LDA predicts that cubic NiFe [No. 221] has a lattice parameter a of 2.768 Å, a volumetric mass density of 8.968 g cm⁻³ and an avg. NN distance rNN of 2.397 Å. When NiFe (tetrataenite, P4/mmm) is measured, the density is 8.28 g/cm³.

PBE gives orthorhombic In2GaPAs2 [No. 44] (biaxially strained by +1% in the (100) plane) a lattice parameter a of 4.176 Å, a unit-cell edge length b of 4.265 Å, a c of 18.13 Å, a volumetric mass density of 4.939 g cm⁻³, an avg. NN distance rNN of 2.564 Å and a minimum first-shell distance around As of 2.539 Å.

rev-vdW-DF2 gives orthorhombic ordered GeS0.5Se0.5 [No. 31] (biaxially strained by +1.6% in the (010) plane) a lattice parameter a of 3.847 Å, a unit-cell edge length b of 10.69 Å, a c of 4.423 Å, a volumetric mass density of 4.679 g cm⁻³, an avg. NN distance rNN of 2.520 Å and a minimum first-shell distance around Se of 2.595 Å.

PBEsol predicts that Mg3Zn2O5 [C2/m] (-3% uniaxial strain along [001]) has a lattice parameter a of 9.925 Å, a unit-cell edge length b of 3.019 Å, a c of 7.109 Å, a volumetric mass density of 5.037 g cm⁻³, an avg. NN distance rNN of 2.096 Å and a minimum first-shell distance around O of 2.081 Å.

rVV10 predicts that tetragonal Pb2TiSnO6 [No. 99] (+2% strain applied along the [110] axis) has a lattice parameter a of 3.958 Å, an avg. NN distance rNN of 2.077 Å, a minimum first-shell distance around Sn of 1.980 Å and a longest Sn bond length in the first coordination shell of 2.079 Å.

PBE predicts that monoclinic LiAg3Cl4 [No. 12] has a lattice parameter a of 12.96 Å, a unit-cell edge length b of 3.872 Å, a c of 6.798 Å, a volumetric mass density of 4.671 g cm⁻³, an avg. NN distance rNN of 2.702 Å and a β (conventional cell) of 100.1 deg.

PBE gives Ag2InSn [P-6m2] (-1.5% uniaxial strain along [0001]) a lattice parameter a of 3.342 Å, a c of 9.159 Å, a volumetric mass density of 8.421 g cm⁻³, an avg. NN distance rNN of 2.974 Å, a minimum first-shell distance around Ag of 2.954 Å and a longest Ag bond length in the first coordination shell of 3.342 Å.

PBEsol predicts that Ag3Cu2NiSn2 [Amm2] (-0.75% biaxial strain in the (010) plane) has a lattice parameter a of 4.414 Å, a unit-cell edge length b of 5.712 Å, a c of 10.03 Å, a volumetric mass density of 9.811 g cm⁻³, an avg. NN distance rNN of 2.692 Å and a minimum first-shell distance around Cu of 2.612 Å.

PBE gives hexagonal ordered Hf0.5Zr0.5N [No. 187] (+0.5% strain applied along the [1-100] axis) a lattice parameter a of 3.184 Å, a c of 5.467 Å, a volumetric mass density of 10.33 g cm⁻³, an avg. NN distance rNN of 2.280 Å, a minimum first-shell distance around N of 2.274 Å and a longest N bond length in the first coordination shell of 2.306 Å.

PBE+D3(BJ) predicts that orthorhombic LaYTe6 [No. 38] (biaxially strained by -1% in the (001) plane) has a lattice parameter a of 4.286 Å, a unit-cell edge length b of 4.284 Å, a c of 25.81 Å, a volumetric mass density of 6.961 g cm⁻³, an avg. NN distance rNN of 3.106 Å and a minimum first-shell distance around Te of 3.030 Å.

PBEsol predicts that hexagonal In [No. 194] has a lattice parameter a of 3.300 Å, a c of 10.85 Å, a volumetric mass density of 7.454 g cm⁻³ and an avg. NN distance rNN of 3.300 Å. When In (face-centred tetragonal, I4/mmm) is measured, the density is 7.3 g/cm³ (293.2 K).

r2SCAN predicts that W3Mo5N8 [P-6m2] (+1.5% uniaxial strain along [0001]) has a lattice parameter a of 2.837 Å, a c of 23.34 Å, a volumetric mass density of 11.68 g cm⁻³, an avg. NN distance rNN of 2.165 Å, a minimum first-shell distance around W of 2.141 Å and a longest W bond length in the first coordination shell of 2.282 Å.

PBEsol predicts that NbMoRuCo [Pmmm] (+0.5% biaxial strain in the (100) plane) has a lattice parameter a of 3.673 Å, a unit-cell edge length b of 3.876 Å, a c of 3.938 Å, a volumetric mass density of 10.33 g cm⁻³, an avg. NN distance rNN of 2.670 Å and a minimum first-shell distance around Co of 2.670 Å.

PBEsol predicts that CaRu2ZrO6 [R32] has a lattice parameter a of 5.608 Å, a c of 11.93 Å, a volumetric mass density of 6.583 g cm⁻³, an avg. NN distance rNN of 2.033 Å, a minimum first-shell distance around Ca of 2.197 Å and a longest Ca bond length in the first coordination shell of 2.197 Å.

r2SCAN gives YCrO3 [Pnma] (-2% biaxial strain in the (100) plane) (remark: not the ground state) a lattice parameter a of 5.647 Å, a unit-cell edge length b of 7.401 Å, a c of 5.141 Å, a volumetric mass density of 5.839 g cm⁻³, an avg. NN distance rNN of 2.017 Å and a minimum first-shell distance around Y of 2.209 Å. In the lab, YCrO3 (Pnma) shows a = 5.523, b = 7.536, c = 5.244 Å (powder, X-ray diffraction, on the paper's own axes). In the lab, unstrained YCrO3 (perovskite, Pnma) shows a density of 5.746 g/cm³ (from unit-cell volume).

PBE gives tetragonal RbCuMnN2 [No. 115] (at 3 gigapascals) a lattice parameter a of 3.568 Å, a c of 6.266 Å, a volumetric mass density of 4.828 g cm⁻³, an avg. NN distance rNN of 2.164 Å, a minimum first-shell distance around Mn of 1.984 Å and a longest Mn bond length in the first coordination shell of 1.984 Å.

PBE+D3(BJ) gives rhombohedral NbReS4 [No. 160] (at 1.5 gigapascals) a lattice parameter a of 3.238 Å, a c of 33.48 Å, a volumetric mass density of 6.676 g cm⁻³ and an avg. NN distance rNN of 2.419 Å.

PBEsol predicts that cubic PtCoSi [No. 216] has a lattice parameter a of 5.450 Å, a volumetric mass density of 11.58 g cm⁻³ and an avg. NN distance rNN of 2.360 Å.

PBEsol gives tetragonal Cs2SrV4O12 [No. 123] (at 6 gigapascals) a lattice parameter a of 7.695 Å, a c of 5.382 Å, a volumetric mass density of 3.903 g cm⁻³, an avg. NN distance rNN of 1.862 Å, a minimum first-shell distance around V of 1.636 Å and a longest V bond length in the first coordination shell of 1.770 Å. Experimentally, Cs2SrV4O12 (P4/mmm) at ambient pressure has a = 7.916, c = 5.58 Å (diffraction).

PBE gives Ge-III a lattice parameter a of 6.017 Å, a c of 7.165 Å, a volumetric mass density of 5.579 g cm⁻³, an avg. NN distance rNN of 2.521 Å, a minimum first-shell distance around Ge of 2.521 Å and a longest Ge bond length in the first coordination shell of 2.552 Å. Measurements on it find a = 5.93, c = 6.98 Å (st12) and a density of 5880 kg/m³, or 5.88 g/cm³ (γ, tP12, metastable, decompressed from high pressure).

LDA predicts that hexagonal Al2S3 [No. 169] (at 2 gigapascals) has a lattice parameter a of 6.336 Å, a c of 16.66 Å, a volumetric mass density of 2.583 g cm⁻³, an avg. NN distance rNN of 2.233 Å and an average nearest-neighbor distance at the 3-coordinate S site of 2.297 Å. As measured, Al2S3 (P61) at ambient pressure has a = 6.423, c = 17.83 Å (single crystal, X-ray diffraction) and a density of 2.32 g/cm³ (single crystal).

PBE+D3(BJ) predicts that trigonal Ta4RuS8 [No. 164] has a lattice parameter a of 3.324 Å, a c of 23.54 Å, a volumetric mass density of 7.974 g cm⁻³, an avg. NN distance rNN of 2.448 Å, a minimum first-shell distance around Ru of 2.378 Å and a longest Ru bond length in the first coordination shell of 2.378 Å.

PBE predicts that trigonal Cd2HgS2Se [No. 156] has a lattice parameter a of 4.268 Å, a c of 10.45 Å, a volumetric mass density of 5.727 g cm⁻³ and an avg. NN distance rNN of 2.590 Å.

PBEsol predicts that tetragonal CaLaSn6 [No. 123] has a lattice parameter a of 4.716 Å, a c of 9.394 Å, a volumetric mass density of 7.084 g cm⁻³, an avg. NN distance rNN of 3.307 Å, a minimum first-shell distance around Ca of 3.298 Å and a longest Ca bond length in the first coordination shell of 3.335 Å.

PBEsol gives tetragonal LiBO2 [No. 122] (-0.5% strain applied along the [001] axis) a lattice parameter a of 4.200 Å, a c of 6.499 Å, a volumetric mass density of 2.883 g cm⁻³, an avg. NN distance rNN of 1.602 Å, a minimum first-shell distance around O of 1.485 Å and a longest O bond length in the first coordination shell of 1.485 Å. When unstrained LiBO2 (P21/c) is measured, the density is 2.18 g/cm³. When unstrained LiBO2 (γ, I-42d) is measured, a = 4.196, c = 6.511 Å (X-ray diffraction).

r2SCAN gives orthorhombic Au2SiP2 [No. 63] a lattice parameter a of 3.161 Å, a unit-cell edge length b of 11.24 Å, a c of 11.11 Å, a volumetric mass density of 8.150 g cm⁻³, an avg. NN distance rNN of 2.292 Å and a minimum first-shell distance around P of 2.156 Å.

r2SCAN gives orthorhombic CuAgCr2Ti2S8 [No. 44] (+1% strain applied along the [100] axis) a lattice parameter a of 7.159 Å, a unit-cell edge length b of 7.189 Å, a c of 10.02 Å, a volumetric mass density of 4.042 g cm⁻³, an avg. NN distance rNN of 2.360 Å and a minimum first-shell distance around Ag of 2.413 Å.

PBEsol gives rhombohedral YOF [No. 166] a lattice parameter a of 3.761 Å, a c of 18.74 Å, a volumetric mass density of 5.378 g cm⁻³, an avg. NN distance rNN of 2.296 Å, a minimum first-shell distance around F of 2.407 Å and a longest F bond length in the first coordination shell of 2.693 Å. Experiment gives YOF (R-3m) a = 3.797, c = 18.89 Å (rhombohedral, hexagonal axes, stoichiometric) and a density of 5.23 g/cm³ (rhombohedral, powder, X-ray density, X-ray diffraction).

PBEsol predicts that orthorhombic Na2MgSe2 [No. 72] (+1.2% strain applied along the [001] axis) has a lattice parameter a of 7.009 Å, a unit-cell edge length b of 11.29 Å, a c of 6.377 Å, a volumetric mass density of 3.004 g cm⁻³, an avg. NN distance rNN of 2.684 Å and a minimum first-shell distance around Se of 2.570 Å.

r2SCAN gives hexagonal LaThRu6B4 [No. 191] a lattice parameter a of 5.539 Å, a c of 6.109 Å, a volumetric mass density of 10.44 g cm⁻³, an avg. NN distance rNN of 2.350 Å, a minimum first-shell distance around Ru of 2.208 Å and a longest Ru bond length in the first coordination shell of 2.214 Å.

PBE predicts that SrMgNi [Pnma] has a lattice parameter a of 7.537 Å, a unit-cell edge length b of 4.326 Å and a c of 8.751 Å.

PBE+U predicts that monoclinic MgMn3Ge2O8 [No. 12] has a lattice parameter a of 10.69 Å, a unit-cell edge length b of 6.234 Å, a c of 5.216 Å and a β (conventional cell) of 90.20 deg.